Computed values

Calculations on BaSrHg10 (P6/mmm) with PBEsol yield a volume of 26.5 Å³/atom.

Calculations on LaYSc2O6 (Cm) (uniaxial strain ∥ [100]: +2.25%) with PBEsol yield a mean electron mass of 1.45 m_e.

With MACE-MPA-0 (machine-learned potential), we obtain for CuPt-type PtAg a volume of 16.4 Å³/atom.

Calculations on HfFe6Ga6 (Immm) with LAK yield a density of states within about 0.4 eV of the Fermi level of 0.375 states/eV per atom, a spin polarisation near the Fermi level of 6.71 % and a largest spin moment on one atom of 2.518 μB.

With LDA, we obtain for Zn5SSe3Te (Imm2) (biaxially strained by +3% in the (001) plane, cell otherwise fixed) an energy relative to the unstrained cell of 17.69 meV/atom and a mean in-plane stress, positive in tension of 3.925 GPa.

With PBEsol, we obtain for Ba2ZrSnO6 (P4/mmm) a theoretical smallest direct gap of 3.576 eV. In the lab, BaZr0.5Sn0.5O3 (alloy, Pm-3m) shows a band gap of 4.2 eV (UV-vis diffuse reflectance at room temperature).

With PBE, we obtain for Ge3SSeTe (Cm) (applied [010]–[001] shear of +2.25%) a theoretical smallest direct gap of 0.593 eV.

With r2SCAN, we obtain for ZrCo2 (Fd-3m) (biaxially strained by +1% in the (001) plane) a density of states within about 0.2 eV of the Fermi level of 1.231 states/eV per atom, an energy relative to the unstrained cell of 2.530 meV/atom and a mean in-plane stress, positive in tension of 2.908 GPa.